First-principles data

Formula & Space group & Case & Method & Remark & Result & measured \\
\hline
WMoTeSe$_3$ & - & two-dimensional structure & LAK & doubtful & valence band maximum below the vacuum level 4.87 eV & - \\
Heusler TiRu2Al & Fm-3m & neutral Al-on-Ru antisite, 32-atom cell & DFT (LDA) & doubtful & DOS near E$_F$ (about ±0.4 eV) 0.544 states/eV per atom & - \\
SnReS$_4$ & P$\bar{6}$m2 & Se substitutional on S (next to 3 Re), substituted fraction x = 1/16 & r²SCAN+rVV10 & - & DOS near E$_F$ (about ±0.4 eV) 0.315 states/eV per atom & - \\
(1 0 0)-oriented ordered In$_{0.4}$Ga$_{0.6}$Sb surface & Imm2 & 4.4 Å thin film & DFT (r2SCAN) & - & valence band maximum below the vacuum level 5.04 eV & - \\
(0 0 1)-oriented monoclinic CuF$_2$ surface & - & 7.0 Å thin film & DFT-PBE & - & electron work function 7.24 eV & - \\
(0 0 1)-oriented Ga$_2$Al$_2$SiO$_8$ surface & C2/m & 22.4 Å thin film & r²SCAN+D4 & - & valence band maximum below the vacuum level 6.83 eV & - \\
(0 0 1)-oriented ordered Ge$_{0.5}$Si$_{0.5}$O$_2$ surface & P2$_1$ & 14.1 Å thin film & HSE06@PBE & - & theoretical smallest direct gap 4.851 eV & - \\
ZnO & F-43m & (110) surface, 6.4 Å film & MACE-MPA-0 (machine-learned potential) & - & surface energy σ 0.93 J/m2 & - \\
MgGaAlSe$_4$ & I$\bar{4}$ & neutral native Mg interstitial, 35-atom simulation cell & AM05 & - & theoretical largest gap near E$_F$ 1.908 eV; theoretical gap between the highest occupied and lowest unoccupied levels 0.000 eV & - \\
ZrTe2 & P-3m1 & sheet, 2 layers & rSCAN & - & electron work function 5.04 eV & - \\
(11$\bar{2}$0)-oriented Pb$_3$CdS$_4$ surface & R$\bar{3}$m & 6.1 Å thin film & DFT-PBEsol & - & mean nearest-neighbor separation 2.617 Å; z$_{max}$ − z$_{min}$ of the slab's atomic positions 4.125 Å; min. internuclear distance 2.380 Å & - \\
FeCoSi$_2$ & P2$_1$ & - & DFT-PBEsol & - & min. internuclear distance 2.274 Å & - \\
(11$\bar{2}$0)-oriented ordered Na$_{0.5}$Li$_{0.5}$Cl surface & R$\bar{3}$m & 7.5 Å thin film & DFT (r2SCAN) & - & valence band maximum below the vacuum level 6.88 eV & - \\
(1 1 0)-oriented B3 MgO surface & - & 16.3 Å thin film & DFT-PBE & - & electron affinity χ 2.66 eV & MgO (Fm-3m): electron affinity = 1.2 eV \\
cubic perovskite SrTiO$_3$ & - & Ta substitutional on Ti, substituted fraction x = 1/8 & DFT (r2SCAN) & - & theoretical largest gap near E$_F$ 2.438 eV; theoretical gap between the highest occupied and lowest unoccupied levels 0.000 eV & undoped SrTiO3 (Pm-3m): band gap = 3.2 eV (powder, photoelectrochemical photocurrent spectrum) \\
(1 0 0)-oriented WCu surface & P4/nmm & 7.9 Å thin film & PET-OMat-S (machine-learned potential) & - & surface energy σ 2.47 J/m2 & - \\
Cd$_5$HgS$_3$Se$_3$ & Pm & - & mBJ & - & theoretical E$_g$ 1.65 eV & - \\
NbSi3C4 & P3m1 & N substituting for C (site 2 of 4), 1 in 16 & DFT-PBEsol & - & ΔE$_{sub}$ -2.38 eV & - \\
Cd4HgSe2Te3 & Imm2 & neutral Se vacancy (site 2 of 2), 30-atom cell & DFT (r2SCAN) & - & theoretical largest gap near E$_F$ 1.043 eV; theoretical gap between the highest occupied and lowest unoccupied levels 1.043 eV & - \\
K3ClI2 & P-3m1 & Te substituting for I, 1 in 8 & DFT (LDA) & doubtful: it includes the strain energy of another functional's geometry & ΔE$_{sub}$ 3.07 eV & - \\
In$_5$AlAsNSb$_4$ & Pm & - & DFT (r2SCAN) & - & average nearest-neighbor distance around As (CN = 4) 2.641 Å; average nearest-neighbor distance around N (CN = 4) 2.310 Å & - \\
ThTl$_3$ & Pm$\bar{3}$m & - & DFT (r2SCAN) & doubtful & DOS near E$_F$ (about ±0.2 eV) 0.683 states/eV per atom; Fermi velocity averaged over the Fermi surface 5.650 10⁵ m/s & - \\
ordered In$_{0.5}$Al$_{1.5}$O$_3$ & R3 & - & DFT-PBE & - & theoretical largest gap near E$_F$ 3.520 eV; theoretical gap between the highest occupied and lowest unoccupied levels 3.520 eV & - \\
Ba$_3$ZrSn$_2$O$_9$ & P$\bar{3}$m1 & - & DFT-PBEsol & - & energy of mixing ΔE$_{mix}$ (reference states: BaSnO$_3$ and BaZrO$_3$, both in space group Pm$\bar{3}$m) -21.92 meV/atom & - \\